| crystal | symmetry | case | measured | functional | remark | result |
|---|---|---|---|---|---|---|
| Ga3PAs2 | P3m1 | neutral As vacancy (site 2 of 2), 24-atom cell, from the pure elements | - | MACE-MPA-0+D3(BJ) (machine-learned potential) | - | formation energy 2.7 eV |
| WMoS2Se2 | #6 | - | - | SevenNet-l3i5+D3(BJ) (machine-learned potential) | - | formation energy -0.8 eV per atom |
| (010)-oriented tantalum pentoxide surface | #65 | 13.1-Å-thick slab | - | r²SCAN | - | mean distance to the nearest neighbour 1.931 Å; distance between the film's outermost nuclei 11.04 Å; shortest distance between two atoms 1.882 Å |
| (11-20)-oriented Ti2Sn surface | #194 | 9.4-Å-thick slab | - | LDA | - | density of states within about 0.2 eV of the Fermi level 0.953 states/eV per atom |
| Ag3In | Cmmm | neutral Ag vacancy (site 1 of 2), under +0.5% of biaxial strain in the (110) plane, 32-atom cell, In-rich | - | PBE | doubtful: it includes the strain energy of another functional's geometry | formation energy 0.3 eV |
| NbMo2 | Fmmm | - | - | PET-MAD-S 1.6 (machine-learned potential) | - | formation energy 0.0 eV per atom |
| CaCrO4 | I41/amd | (110) surface, 13.0 Å film | - | PBE | doubtful | calculated smallest direct gap 2.174 eV |
| Sb6SSe4Te4 | - | two-dimensional structure | - | HSE06 | doubtful | ionization potential 5.5 eV |
| Cd2SeTe | P3m1 | (11-20) surface, 9.1 Å film | - | PBE+D3 | - | ionization potential 5.6 eV |
| antimony trisulfide | #62 | two-dimensional structure, 1L | bulk Sb2S3 (Pnma): smallest direct gap = 1.72 eV (single crystal, direct, optical absorption) | HSE06@PBE | - | calculated smallest direct gap 1.890 eV |
| Zn2ScInAl2O8 | #12 | - | - | MACE-MPA-0+D3(BJ) (machine-learned potential) | - | bulk modulus 173 GPa |
| (001)-oriented Fe3Ni2 surface | #71 | 6.7-Å-thick slab | - | vdW-DF-cx | doubtful: it includes the strain energy of another functional's geometry | surface energy 3.1 J/m² |
| (11-20)-oriented HfSiC2 surface | #156 | 4.9-Å-thick slab | - | PET-MAD-S 1.6+D3(BJ) (machine-learned potential) | - | surface energy 2.1 J/m² |
| LiH2N | #5 | zinc on the lithium site (4-fold site), 1-in-8 replacement | - | PBEsol | - | lattice constant a 7.311 Å; lattice constant b 10.19 Å; lattice constant c 5.154 Å; mean distance from the doped site to its 4 nearest neighbours 2.041 Å; change in volume per atom 11.19 % |
| Al2Ga2NAs3 | #5 | - | - | PBEsol | doubtful: it includes the strain energy of another functional's geometry | energy of mixing from Ga4NAs3 and Al4NAs3 in the I-42m structure -2.573 meV/atom |
| (11-20)-oriented TiHfCN surface | #160 | 7.9-Å-thick slab | - | PBEsol | - | work function 3.1 eV |
| (010)-oriented TaNbP2 surface | #7 | 9.4-Å-thick slab | - | PET-OMat-S (machine-learned potential) | - | surface energy 2.2 J/m² |
| CaF2-type PtGa2 | - | - | - | r²SCAN | doubtful | density of states within about 0.4 eV of the Fermi level 0.416 states/eV per atom |
| PbBi2Te4 | #160 | two-dimensional structure, 1L | - | LDA | doubtful | ionization potential 5.7 eV |
| (100)-oriented Ga2AlSbAs2 surface | #44 | 8.3-Å-thick slab | - | PBE | - | calculated smallest direct gap 0.850 eV |
| bismuth tellurochloride | #186 | two-dimensional structure, 3 layers thick | BiTeCl (P63mc): band gap = 0.77 eV (an absorption edge that doping may raise slightly, at 5 K, by infrared transmission, on thin flakes) | HSE06@PBE | doubtful: the step to a band edge, which was taken from another method's bands, may not hold here | calculated band gap 1.0 eV |
| Sc3AlN4 | R-3m | - | - | LDA | doubtful: the gap is so narrow that the bands may be crossed or inverted | calculated band gap 0.1 eV |
| Ag2Ni3Sn2 | #8 | - | - | MACE-MPA-0 (machine-learned potential) | - | formation energy 0.0 eV per atom |
| AsSbSe3 | Pnma | Mg substituting for Sb, 1 in 8 | - | optB86b-vdW | doubtful: it includes the strain energy of another functional's geometry | substitution energy -1.3 eV |